DFT results

At the PBEsol level, a neutral Re-on-Hf antisite defect in HfRe2 (P63/mmc, #194) (36-atom supercell) shows a N(E) within ~0.4 eV of EF of 0.855 states/eV per atom.
At the HSE06 level, TiTaO4 (I41md) shows a maximum spin magnetic moment on a single atom of 0.674 Bohr magnetons.
According to PBE, SiO2 (P21, #4) has an average volume per atom of 15.7 Å3/atom. Experimentally, SiO2 (P3221) has a volume of 12.54 Å³/atom (diffraction).
At the PBEsol level, the (010) surface of Ga4AsSb3 (Cm) (6.4 Å film) shows a CBM depth below vacuum of 4.55 eV.
At the HSE06 level, a sheet of WMoTe2S2 (remark: doubtful: this k-mesh is coarse for a metal) shows a vacuum work function of 4.67 eV.
According to PBEsol, a (010)-oriented surface of orthorhombic PtSi (Pnma, #62) (thickness t = 7.2 Å) has a vacuum work function of 4.95 eV. When PtSi (Pnma) is measured, the work function is 5.4 eV (300 K).
According to PBEsol, the (111) surface of Cs2SnI6 (Fm-3m) (7.0 Å film) (remark: doubtful: it includes the strain energy of another functional's geometry) has a surface energy γ of 0.05 J m-2.
According to HSE06+D3(BJ), a (11-20)-oriented surface of Al2NP (R3m, #160) (thickness t = 5.2 Å) has a theoretical minimum direct band gap of 1.652 eV.
At the PBE level, MgCd2Zn3Se6 (P31m, #157) (remark: doubtful: the cell isn't fully relaxed) shows an enthalpy of formation of -0.75 eV per atom.
At the PET-MAD-S 1.6 (machine-learned potential) level, Ga4AlSb5 (R3m) shows an average volume per atom of 29.0 Å3/atom.
According to PBEsol, the (001) surface of marcasite FeTe2 (Pnnm) (3.8 Å film) has a mean nearest-neighbour (NN) spacing of 2.388 Å, an extent of the slab's atomic coordinates along the surface normal of 2.437 Å and a shortest interatomic distance d_min of 2.388 Å.
According to revPBE, ScZrCo4 (F-43m, #216) has a N(E) within ~0.4 eV of EF of 1.231 states/eV per atom.